DFT results

| Formula | Symmetry | System | Theory | Result | observed |
|---|---|---|---|---|---|
| defect chalcopyrite CdGa2S4 | I-4 | - | PBEsol | lattice constant a 5.517 Å; lattice constant c 10.18 Å; density 4.073 g/cm³; mean distance to the nearest neighbour 2.319 Å; shortest distance from Ga to its first shell of neighbours 2.284 Å; longest distance from Ga to its first shell of neighbours 2.285 Å | a = 5.577, c = 10.08 Å (thiogallate), density = 4.032 g/cm³ (tetragonal chalcopyrite type, calculated from lattice parameters) |
| HAlO2 | Pmn21, #31 | - | PBEsol | lattice constant a 2.843 Å; lattice constant b 4.183 Å; lattice constant c 4.706 Å; density 3.560 g/cm³; mean distance to the nearest neighbour 1.363 Å | a = 2.83 Å (single crystal, 295 K, single-crystal X-ray diffraction, on the paper's own axes), density = 3.533 g/cm³ (δ) |
| 2H graphite (C) | - | -1.2% biaxial strain in the (0001) plane | rev-vdW-DF2 | lattice constant a 2.436 Å; lattice constant c 6.564 Å; density 2.366 g/cm³; mean distance to the nearest neighbour 1.406 Å; shortest distance from C to its first shell of neighbours 1.406 Å; longest distance from C to its first shell of neighbours 1.406 Å | unstrained C (graphite (A9), P63/mmc): a = 2.461, c = 6.707 Å; unstrained C (hexagonal diamond, P63/mmc): density = 3.51 g/cm³ (theoretical density) |
| LiIr | P-6m2 | - | PBEsol | lattice constant a 2.639 Å; lattice constant c 4.364 Å; density 12.57 g/cm³; mean distance to the nearest neighbour 2.639 Å | a = 2.65, c = 4.399 Å (hexagonal, isostructural to LiRh (P-6m2), powder XRD) |
| NaN3 | R-3m | -0.8% biaxial strain in the (0001) plane | r2SCAN | lattice constant a 3.558 Å; lattice constant c 15.32 Å; density 1.927 g/cm³; mean distance to the nearest neighbour 1.502 Å; shortest distance from Na to its first shell of neighbours 2.472 Å; longest distance from Na to its first shell of neighbours 2.472 Å | unstrained NaN3 (NaHF2 type, R-3m): a = 3.63, c = 15.2 Å (hexagonal axes); unstrained NaN3 (hexagonal, R-3m): density = 1.846 g/cm³ (293 K) |
| α-Zr2N2S | - | +1% biaxial strain in the (0001) plane | PBEsol | lattice constant a 3.629 Å; lattice constant c 6.321 Å; density 5.586 g/cm³; mean distance to the nearest neighbour 2.273 Å; shortest distance from N to its first shell of neighbours 2.140 Å; longest distance from N to its first shell of neighbours 2.150 Å | unstrained Zr2N2S (P-3m1): a = 3.605, c = 6.421 Å (powder, diffraction) |
| ScInN2 | P-4m2, #115 | +2% biaxial strain in the (001) plane | PBEsol | lattice constant a 3.564 Å; lattice constant c 4.684 Å; density 5.242 g/cm³; mean distance to the nearest neighbour 2.114 Å; shortest distance from In to its first shell of neighbours 2.170 Å; longest distance from In to its first shell of neighbours 2.170 Å | - |
| zinc-blende SiGe | F-43m | - | r2SCAN | lattice constant a 5.545 Å; density 3.924 g/cm³; mean distance to the nearest neighbour 2.401 Å; mean distance from Ge to its 4 nearest neighbours 2.401 Å | - |
| wurtzite ZnO | P63mc | -0.8% biaxial strain in the (0001) plane | PBEsol | lattice constant a 3.206 Å; lattice constant c 5.258 Å; density 5.776 g/cm³; mean distance to the nearest neighbour 1.964 Å; shortest distance from O to its first shell of neighbours 1.964 Å; longest distance from O to its first shell of neighbours 1.970 Å | unstrained ZnO (wurtzite, P63mc): a = 3.25 Å (bulk); unstrained ZnO (zincite, P63mc): density = 5.6 g/cm³ (synthetic) |
| ε-TaN | P-62m, #189 | - | PBEsol | lattice constant a 5.179 Å; lattice constant c 2.896 Å; density 14.44 g/cm³; mean distance to the nearest neighbour 2.076 Å; shortest distance from Ta to its first shell of neighbours 2.037 Å; longest distance from Ta to its first shell of neighbours 2.153 Å | a = 5.191, c = 2.906 Å (ε, hexagonal), density = 14.1 g/cm³ (hexagonal, directly measured, not X-ray density) |
| hexagonal close-packed Mg | - | - | PBEsol | lattice constant a 3.189 Å; lattice constant c 5.109 Å; density 1.794 g/cm³; mean distance to the nearest neighbour 3.149 Å; shortest distance from Mg to its first shell of neighbours 3.149 Å; longest distance from Mg to its first shell of neighbours 3.189 Å | a = 3.2, c = 5.2 Å (hexagonal, 293 K), density = 1.74 g/cm³ (cast) |
| CoCuAl3 | P3m1, #156 | - | PBEsol | lattice constant a 4.037 Å; lattice constant c 4.895 Å; density 4.889 g/cm³; mean distance to the nearest neighbour 2.411 Å | - |